First-principles data

Task: estimate the rev-vdW-DF2 result for a bismuth atom occupying a selenium lattice site (next to 3 W) in TaWS3Se (space group #156) (1 in 6).
Answer: electronic density of states near the Fermi level (within about 0.4 eV) 0.468 states/eV per atom

Task: estimate the PBE+D3(BJ) result for an iron atom occupying a gallium lattice site (site 1 of 3) in InGa3Te4 (space group #156) (1 in 12) (remark: doubtful: the moment doesn't fit the electron count, so bands are partly filled on this k-mesh).
Answer: net spin magnetization integrated over the cell 3.208 μ_B and maximum site-projected spin moment 2.809 μ_B

Q: What does Stillinger-Weber (force field) give for Cd4ZnSe3S2 (space group Cm)?
A: The polycrystalline shear wave velocity is 2.561 km s⁻¹ and the elastic Debye temperature θD is 288.1 K.

Q: What does MACE-MPA-0 (machine-learned potential) give for a neutral W vacancy in delta-WN (space group P-6m2) (36-atom cell, W-rich)?
A: The formation enthalpy is -0.42 eV.

Measurements on bulk InGaP2 (alloy, F-43m) find a band gap of 1.9 eV (295 K).
Q: What does HSE06@PBE give for a (11-20)-oriented surface of InGaP2 (space group #156) (8.1 Å film)?
A: The computed band gap is 2.32 eV.

Q: What does hybrid DFT (HSE06) give for Pb2HfTiO6 (space group #160)?
A: The computed band gap is 4.08 eV.

Task: estimate the DFT-PBE result for a neutral hafnium interstitial in eta-Hf3N2 (space group #166) (35-atom cell).
Answer: maximum atomic displacement in the host lattice 0.317 angstrom

Task: estimate the MACE-MPA-0+D3(BJ) (machine-learned potential) result for magnesium metagermanate (MgGeO3) (space group #12).
Answer: elastic Debye temperature θD 476.7 K

Task: estimate the DFT-PBEsol result for YSc3In2N6 (space group C2/m).
Answer: bulk modulus K 190 GPa

Task: estimate the PW91 result for a (110)-oriented surface of HfPtSi (space group #216) (8.6 Å film) (remark: doubtful: it includes the strain energy of another functional's geometry).
Answer: specific surface energy 2.17 J/m^2

Q: What does PET-OMat-S (machine-learned potential) give for a neutral sulfur antisite on the tungsten site (site 2 of 3) in W3MoS8 (space group #25) (24-atom cell, from the pure elements) (remark: doubtful: it includes the strain energy of another functional's geometry)?
A: The formation enthalpy is 5.92 eV.

Q: What does DFT (r2SCAN) give for a (001)-oriented surface of NaCl-type magnesium selenide (13.6 Å film)?
A: The ionisation energy is 5.55 eV.

Task: estimate the PET-MAD-S 1.6 (machine-learned potential) result for Na5Cl3Br2 (space group #12).
Answer: atomic volume 23.7 Å³ per atom

Q: What does DFT-PBEsol give for a neutral silicon vacancy defect in titanium orthosilicate (TiSiO4) (space group #216) (24-atom cell)?
A: The net spin magnetization integrated over the cell is 4 μ_B and the maximum site-projected spin moment is 0.710 μ_B.

Task: estimate the DFT-PBE result for Si2CGe (space group #25).
Answer: unit cell dimension a 3.478 angstrom, lattice parameter b 3.576 angstrom and cell length c 5.113 angstrom

Task: estimate the DFT-PBE result for CoRu7Ge4Si4 (space group #1) (close pair).
Answer: unit cell dimension a 8.236 angstrom, lattice parameter b 8.260 angstrom, cell length c 8.343 angstrom and shortest Co–Co distance 2.808 angstrom